First-principles data

When SnHfGeSiO₈ (space group P2, monoclinic) is calculated with SevenNet-0 (machine-learned potential), the shear modulus (Hill average) is 90.65 GPa, the Young's modulus (Hill average) is 237.9 GPa, the highest zone-centre vibration of the computed cell is 765.1 cm⁻¹, the Poisson's ratio (Hill average) is 0.312, the longitudinal speed of sound in a polycrystal is 6.917 km/s and the transverse speed of sound in a polycrystal is 3.615 km/s. When In₅As₃Sb₂ (space group I4̄m2, tetragonal) is calculated with DFT (PBEsol), the shear modulus (Hill average) is 23.20 GPa, the Young's modulus (Hill average) is 60.21 GPa, the elastic constant C11 is 85.59 GPa, the elastic constant C12 is 24.80 GPa, the elastic constant C13 is 39.40 GPa and the elastic constant C33 is 68.57 GPa. We ran MACE-MPA-0 (machine-learned potential) on Co₂AgCu₂ (space group C2/m, monoclinic) and found that its shear modulus (Hill average) is 33.23 GPa, its Young's modulus (Hill average) is 91.74 GPa, its Poisson's ratio (Hill average) is 0.381, its longitudinal speed of sound in a polycrystal is 4.354 km/s, its transverse speed of sound in a polycrystal is 1.912 km/s and its elastic Debye temperature is 274.1 K. When Ti2NbN3 (space group I4/mmm) is calculated with PET-OMat-S (machine-learned potential), the shear modulus (Hill average) is 134.2 GPa, the Young's modulus (Hill average) is 345.8 GPa, the elastic constant C11 is 446.0 GPa, the elastic constant C12 is 227.9 GPa, the elastic constant C13 is 139.8 GPa and the elastic constant C33 is 549.9 GPa. When LuInTa₂O₈ (space group P2, monoclinic) is calculated with DFT (PBEsol), the shear modulus (Hill average) is 63.59 GPa, the Young's modulus (Hill average) is 168.7 GPa, the highest zone-centre vibration of the computed cell is 803.7 cm⁻¹, the energy of mixing from InTaO4 and LuTaO4 in the P2/c structure is 8.968 meV/atom, the Poisson's ratio (Hill average) is 0.327 and the longitudinal speed of sound in a polycrystal is 5.290 km/s. When rocksalt ZnO (space group Fm3̄m, cubic) is calculated with MACE-MPA-0 (machine-learned potential), the shear modulus (Hill average) is 67.04 GPa, the Young's modulus (Hill average) is 179.2 GPa, the elastic constant C11 is 241.7 GPa, the elastic constant C12 is 153.1 GPa, the elastic constant C44 is 88.49 GPa and the Poisson's ratio (Hill average) is 0.337. In experiments on ZnO (wurtzite, P63mc), the shear modulus is 44 GPa (ceramic), the Young's modulus is 124 GPa (Voigt average from measured single-crystal stiffnesses) and the Poisson's ratio is 0.356 (Voigt average from measured single-crystal stiffnesses). We ran DFT (PBEsol) on In4Ga4As4BiSb3 (space group R3m) (remark: doubtful) and found that its shear modulus (Hill average) is 17.19 GPa, its Young's modulus (Hill average) is 46.47 GPa, its elastic constant C11 is 74.04 GPa, its elastic constant C12 is 53.68 GPa, its elastic constant C13 is 27.98 GPa and its elastic constant C33 is 101.1 GPa. We ran GFN1-xTB (tight binding) on Ga₂AlAs₃ (space group Pm, monoclinic) and found that its shear modulus (Hill average) is 26.65 GPa, its Young's modulus (Hill average) is 69.28 GPa, its highest zone-centre vibration of the computed cell is 332.3 cm⁻¹, its Poisson's ratio (Hill average) is 0.300, its Vickers hardness (empirical estimate) is 4.024 GPa and its longitudinal speed of sound in a polycrystal is 4.466 km/s. When HfTiV₂Zn₁₂ (space group I4/mmm, tetragonal) is calculated with PET-MAD-S 1.6 (machine-learned potential), the shear modulus (Hill average) is 58.41 GPa, the Young's modulus (Hill average) is 148.5 GPa, the highest zone-centre vibration of the computed cell is 269.2 cm⁻¹ and the energy of mixing from TiVZn6 and HfVZn6 in the P4/mmm structure is 2.202 meV/atom. We ran DFT-LDA on SnBiSbTe₄ (space group R3m, rhombohedral) and found that its shear modulus (Hill average) is 27.42 GPa, its Young's modulus (Hill average) is 67.72 GPa, its elastic constant C11 is 85.75 GPa, its elastic constant C12 is 20.72 GPa, its elastic constant C13 is 29.82 GPa and its elastic constant C33 is 55.72 GPa. We ran PBE+D3(BJ) on Y₂GeI₂ (space group C2/m, monoclinic) and found that its shear modulus (Hill average) is 16.86 GPa, its Young's modulus (Hill average) is 41.77 GPa and its Poisson's ratio (Hill average) is 0.239. We ran MACE-MPA-0 (machine-learned potential) on NaSbO₂ (space group C2/c, monoclinic) and found that its shear modulus (Hill average) is 18.91 GPa, its Young's modulus (Hill average) is 48.45 GPa, its highest zone-centre vibration of the computed cell is 560.7 cm⁻¹, its Poisson's ratio (Hill average) is 0.281, its longitudinal speed of sound in a polycrystal is 3.688 km/s and its transverse speed of sound in a polycrystal is 2.036 km/s. When InGaBAl₃P₆ (space group Cm, monoclinic) is calculated with PET-OMat-S (machine-learned potential), the shear modulus (Hill average) is 43.11 GPa, the Young's modulus (Hill average) is 110.0 GPa, the highest zone-centre vibration of the computed cell is 655.9 cm⁻¹ and the energy of mixing from InGa2Al3P6 and InB2Al3P6 in the Cm structure is 28.06 meV/atom. We ran MACE-MPA-0 (machine-learned potential) on Sn3Ge3SeS2Te3 (space group Cm) and found that its shear modulus (Hill average) is 14.29 GPa, its Young's modulus (Hill average) is 37.36 GPa, its highest zone-centre vibration of the computed cell is 197.2 cm⁻¹, its energy of mixing from SnGeSeTe and SnGeSTe in the R3m structure is -0.991 meV/atom, its Poisson's ratio (Hill average) is 0.307 and its longitudinal speed of sound in a polycrystal is 3.063 km/s. We ran PET-OMAD-S (machine-learned potential) on ZrTiSiGe (space group Pm, monoclinic) and found that its shear modulus (Hill average) is 79.58 GPa and its Young's modulus (Hill average) is 198.8 GPa. When InAlO₃ (space group R3c, rhombohedral) is calculated with DFT (PBEsol), the shear modulus (Hill average) is 101.3 GPa, the Young's modulus (Hill average) is 256.1 GPa, the elastic constant C11 is 374.9 GPa, the elastic constant C12 is 155.4 GPa, the elastic constant C13 is 92.21 GPa and the elastic constant C33 is 252.1 GPa. We ran MEAM (force field) on FeCoNi (space group I4mm, tetragonal) and found that its shear modulus (Hill average) is 70.22 GPa, its Young's modulus (Hill average) is 187.9 GPa, its elastic constant C11 is 345.7 GPa, its elastic constant C12 is 85.08 GPa, its elastic constant C13 is 148.3 GPa and its elastic constant C33 is 284.9 GPa. As measured, FeCoNi (alloy, Fm-3m) has a shear modulus of 65 GPa (isotropic average from single-crystal sound velocities) and a Young's modulus of 174 GPa (isotropic average from single-crystal sound velocities). We ran MACE-MPA-0 (machine-learned potential) on IrCo₅ (space group Cmmm, orthorhombic) and found that its shear modulus (Hill average) is 117.9 GPa and its Young's modulus (Hill average) is 298.5 GPa. When Ti4Ni4SiGe3 (space group P-43m) is calculated with MACE-MPA-0+D3(BJ) (machine-learned potential), the shear modulus (Hill average) is 72.38 GPa, the Young's modulus (Hill average) is 187.3 GPa, the highest zone-centre vibration of the computed cell is 368.6 cm⁻¹, the energy of mixing from TiNiSi and TiNiGe in the F-43m structure is -1.084 meV/atom, the Poisson's ratio (Hill average) is 0.294 and the longitudinal speed of sound in a polycrystal is 6.202 km/s. When CoNiAl₂ (space group P2₁, monoclinic) is calculated with MEAM (force field), the shear modulus (Hill average) is 53.30 GPa, the Young's modulus (Hill average) is 142.1 GPa, the Poisson's ratio (Hill average) is 0.333, the longitudinal speed of sound in a polycrystal is 6.100 km/s, the transverse speed of sound in a polycrystal is 3.054 km/s and the elastic Debye temperature is 439.9 K. We ran DFT (PBE) on YInAlN₃ (space group Cm, monoclinic) and found that its shear modulus (Hill average) is 52.23 GPa, its Young's modulus (Hill average) is 139.0 GPa, its highest zone-centre vibration of the computed cell is 662.3 cm⁻¹, its Poisson's ratio (Hill average) is 0.331, its longitudinal speed of sound in a polycrystal is 6.331 km/s and its transverse speed of sound in a polycrystal is 3.183 km/s. We ran rigid-ion Morse (force field) on Zn₄Sn₂SiGeO₁₂ (space group R3, rhombohedral) and found that its shear modulus (Hill average) is 101.9 GPa, its Young's modulus (Hill average) is 263.7 GPa, its elastic constant C11 is 365.7 GPa, its elastic constant C12 is 141.5 GPa, its elastic constant C13 is 134.8 GPa and its elastic constant C33 is 372.4 GPa. We ran DFT (PBE) on In₂AlN₃ (space group Cm, monoclinic) and found that its shear modulus (Hill average) is 68.96 GPa, its Young's modulus (Hill average) is 178.1 GPa, its Poisson's ratio (Hill average) is 0.291, its Vickers hardness (empirical estimate) is 10.41 GPa, its longitudinal speed of sound in a polycrystal is 6.305 km/s and its transverse speed of sound in a polycrystal is 3.422 km/s. When Ta2TiVSe8 (space group C2/m) is calculated with PET-OMat-S (machine-learned potential), the shear modulus (Hill average) is 47.06 GPa, the Young's modulus (Hill average) is 111.4 GPa, the highest zone-centre vibration of the computed cell is 278.2 cm⁻¹, the Poisson's ratio (Hill average) is 0.184, the longitudinal speed of sound in a polycrystal is 4.210 km/s and the transverse speed of sound in a polycrystal is 2.621 km/s.